## O6PbSrTi2 in Pmm2
r²SCAN results
remark: doubtful: two programs disagree under PBEsol
c: 4.068 Å

## PSeYZr in R3m
SCAN+rVV10 results
V/N: 21.3 Å³ per atom

## Ba2O6ScTi in Fm-3m
GGA-PBEsol results
polycrystalline Poisson's ratio ν (Hill average): 0.267
polycrystalline P-wave velocity: 6.763 km/s
isotropic aggregate VS: 3.815 km/s
Debye temperature from elastic constants: 532.1 K

## CaMgN4Sr2Zn2 in Amm2
r²SCAN results
V/N: 16.9 Å³ per atom

## Al2LuMgPt2 in P-3m1
HSE12s+SOC results
calculated energy gap: 0.00 eV

## rock salt boron phosphide
PET-OMAD-S (machine-learned potential) results
V/N: 9.8 Å³ per atom
expt.: BP (F-43m): volume = 11.77 Å³/atom (diffraction)

## CV6Zn2 in I4/mmm
r²SCAN results
minimum optical phonon frequency ω_min at the Γ point (imaginary modes negative): 89.38 cm^-1

## AlN7Sc5Y in R3m, [1-100] axis strained by -3%, remaining dimensions unchanged
r²SCAN results
⟨dNN⟩: 2.187 Å
shortest Al–X distance (X in the first shell): 2.074 Å
largest Al–ligand distance in the first coordination shell: 2.155 Å

## tungsten thiotetrachloride (WSCl4) in P-1, pressurized to 1 GPa
rVV10 results
remark: without LO-TO splitting
maximum zone-center phonon frequency (no LO-TO splitting): 541 cm^-1

## CoGe2 in Cmce, -0.75% biaxial strain in the (001) plane
WC results
calculated energy gap: 0.00 eV
expt.: unstrained CoGe2 (phase not stated): band gap = 0 eV (metallic, no gap)

## BaPbO3 in Imma
vdW-DF-cx results
enthalpy of formation: -1.93 eV per atom

## BeCdZn4S2TeSe3 in P1
r2SCAN+D3(BJ) results
direction-averaged hole mass mh (harmonic mean): 0.347 m₀